Calculated properties

Ta2SiC (P63/mmc, no. 194)
functional: rVV10
remark: doubtful: it includes the strain energy of another functional's geometry
E_form: -0.45 eV/atom

Ca4HgSe5 (R-3m, no. 166)
functional: r2SCAN
cell volume per atom: 25.8 Å³ per atom

Pb3MoO6 (C2/m, no. 12), -3% biaxial strain in the (001) plane
functional: WC
m_e*: 0.64 mₑ

Ba2NiPtRu2Ge4 (P-4m2, no. 115)
functional: HSE06
calculated VBM–CBM gap: 0.00 eV

Cs2TaOCl5 (I4mm)
functional: HSE06
E_form: -2.01 eV/atom

LaNi (Cmcm), -1% biaxial strain in the (001) plane
functional: PBEsol
cell volume per atom: 21.5 Å³ per atom

Sc4LiAg3 (P4/mmm, no. 123)
functional: PET-OMAD-S (machine-learned potential)
remark: without LO-TO splitting
top zone-centre optical mode: 361 cm⁻¹

Sr2CaMgCu4Sb4 (C2/m)
functional: HSE06
remark: doubtful: it includes the strain energy of another functional's geometry
E_form: -0.69 eV/atom

TiMo8 (I4/mmm, no. 139)
functional: PBEsol
softest optical mode frequency at q = 0 (negative if unstable): 149.3 cm⁻¹

Hf4Pd5In (P4/mmm, no. 123)
functional: PBEsol
DOS within ~0.2 eV of E_F: 0.782 states/eV per atom
G_Hill: 34.32 GPa
Young's modulus E in the Hill approximation: 95.50 GPa
C11: 174.5 GPa
C12: 128.9 GPa
C13: 133.5 GPa

Ga7N5P2 (I-4m2, no. 119), +2% uniaxial strain along [001]
functional: r2SCAN
cell volume per atom: 13.7 Å³ per atom

Sn4GeSiC2 (Pm, no. 6), +4.5% uniaxial strain along [100], other dimensions held
functional: SevenNet-l3i5 (machine-learned potential)
strain energy: 10.34 meV per atom
axial stress under uniaxial loading (tensile positive): 2.897 GPa

Au2GaSn2 (Cmc21, no. 36)
functional: HSE06
calculated VBM–CBM gap: 0.00 eV

CuMnO2 (P-1, no. 2), -2% biaxial strain in the (001) plane
functional: r2SCAN
lattice parameter a: 2.821 angstrom
b lattice parameter: 3.067 angstrom
lattice constant c: 5.940 angstrom
volumetric mass density: 5.612 g/cm^3
mean nearest-neighbor separation: 1.855 angstrom
shortest Mn–X distance (X in the first shell): 1.912 angstrom
lab value: CuMnO2 (P-1): a = 2.88 Å (2 K, neutron powder diffraction, on the paper's own axes); unstrained CuMnO2 (crednerite, C2/m): density = 5.3 g/cm³

TaTe2 (R3m, no. 160), at 6 GPa
functional: r2SCAN+D3(BJ)
DOS within ~0.2 eV of E_F: 0.779 states/eV per atom
mean carrier speed at the Fermi energy: 3.033 10⁵ m/s

Sr3RuFe2O9 (P-3m1, no. 164), -0.5% biaxial strain in the (11-20) plane
functional: PET-OMat-S (machine-learned potential)
strain energy: 0.474 meV per atom
⟨σ_∥⟩ (tension positive): -1.251 GPa

FeV2InN (P4/mmm, no. 123), on the lattice of FeCo2InN
functional: LDA
DOS within ~0.2 eV of E_F: 0.854 states/eV per atom
spin polarization near E_F: -16.22 %
maximum local spin moment: 1.625 μB

Mo2Ag2NiAl3 (P4mm)
functional: HSE06
calculated VBM–CBM gap: 0.00 eV

LaRh2O6 (P-31m, no. 162), +2.4% biaxial strain in the (10-10) plane
functional: r2SCAN
cell volume per atom: 13.6 Å³ per atom

Sn2C3Si3 (Amm2, no. 38)
functional: HSE06
calculated VBM–CBM gap: 0.00 eV

Ti5Ni3 (Im-3m)
functional: r2SCAN
E_form: -0.19 eV/atom

Ti3Mo5 (P4/mmm, no. 123), +2.4% biaxial strain in the (110) plane
functional: HSE06
cell volume per atom: 15.8 Å³ per atom

Mn2Ni4PtPd (Pmmm, no. 47), +0.75% biaxial strain in the (001) plane
functional: MACE-MPA-0 (machine-learned potential)
strain energy: 1.068 meV per atom
⟨σ_∥⟩ (tension positive): 1.751 GPa

TeCl4 (I41/amd, no. 141)
functional: r2SCAN+D3(BJ)
remark: doubtful: two programs disagree under rev-vdW-DF2
m_e*: 1.33 mₑ